Simulation summary

hexagonal LiH in #194 by HSE06@PBE -> computed direct band gap 4.058 eV
tetragonal TiNbO$_4$ in #119, ε$_{biax}$ = +2.4% in the (001) plane, all other strains zero by rSCAN -> electronic DOS in a window of about ±0.2 eV centered on the Fermi energy 0.409 states/eV per atom, spin polarization around the Fermi energy 75.31 %, maximum local spin moment 0.496 μB
Ba2ZrTiO6 in Fm-3m, -2% biaxial strain in the (001) plane by DFT (PBEsol) -> strain energy E$_s$ 12.95 meV atom⁻¹, average in-plane stress (tensile positive) -8.007 GPa
K4TeO5 in P-1 by PBE0 -> computed direct band gap 4.335 eV
tetragonal HfZrO$_4$ in #115, +1% strain applied along the [110] axis by DFT (PBE) -> volume per atom 11.5 Å³/atom
trigonal Fe$_2$Te$_3$ in #163 by DFT (PBEsol) (remark: doubtful) -> E$_f$ -0.11 eV/atom
orthorhombic LiFeNb$_2$O$_6$ in #25, at a pressure of 8 GPa by DFT (PBEsol) -> electronic DOS in a window of about ±0.2 eV centered on the Fermi energy 0.387 states/eV per atom, spin polarization around the Fermi energy -87.74 %, maximum local spin moment 3.181 μB
hexagonal LaPt$_5$ in #191, (0001)-plane biaxial strain: +3% by DFT (PBEsol) -> unit-cell edge length a 5.544 angstrom, unit-cell parameter c 4.286 angstrom, ρ$_{calc}$ 16.22 g cm⁻³, ⟨d$_{NN}$⟩ 2.762 angstrom, minimum first-shell distance around Pt 2.675 angstrom, longest Pt–neighbour distance in the first coordination sphere 2.772 angstrom [measured: unstrained LaPt5 (P6/mmm): a = 5.393, c = 4.381 Å (polycrystal, X-ray diffraction)]
NaCl-type AgF by SCAN -> computed band-gap energy 0.00 eV [measured: band gap = 2.8 eV (rocksalt, indirect)]
defect chalcopyrite CdGa$_2$Se$_4$ in #82, (001)-plane biaxial strain: -1% by DFT (PBEsol) -> volume per atom 25.0 Å³/atom [measured: unstrained CdGa2Se4 (I-4): volume = 25.28 Å³/atom (diffraction)]
CuAu-ordered Ga$_2$SbAs in #115, (001)-plane biaxial strain: -0.5% by DFT (PBE) -> ε$_{zz}$ (z normal to the (001) plane) 0.414 %
rock-salt SnS by DFT (PBE) -> isotropic shear modulus μ (Hill approximation) 32.19 GPa, VRH Young's modulus 80.51 GPa, C11 130.8 GPa, C12 15.30 GPa, C44 21.30 GPa, ν (Hill average) 0.251 [measured: SnS (Pnma): shear modulus = 23.11 GPa (polycrystal, 97% dense, ultrasonic speeds), Young's modulus = 39.6 GPa (ultrasonic pulse echo), Poisson's ratio = 0.251 (polycrystal, 97% dense, ultrasonic longitudinal and transverse speeds)]
wurtzite AlSb in P63mc, +1.5% biaxial strain in the (0001) plane by AM05 -> reciprocal of the direction-averaged inverse hole effective mass 0.195 m_0 [measured: unstrained AlSb (F-43m): hole mass = 0.4 m_e]
δ-TiN, +0.75% strain applied along the [110] axis by PET-OMAD-S (machine-learned potential) (remark: without LO-TO splitting) -> top zone-centre optical mode 538 cm^-1
tetragonal Mn$_3$Cu$_3$Sn$_2$ in #99 by PET-OMat-S (machine-learned potential) -> isotropic shear modulus μ (Hill approximation) 46.30 GPa, VRH Young's modulus 120.3 GPa, C11 140.4 GPa, C12 76.77 GPa, C13 79.78 GPa, C33 148.4 GPa
tetragonal YGaN$_2$ in #123 by DFT (PBE) (remark: doubtful) -> electronic DOS in a window of about ±0.2 eV centered on the Fermi energy 0.140 states/eV per atom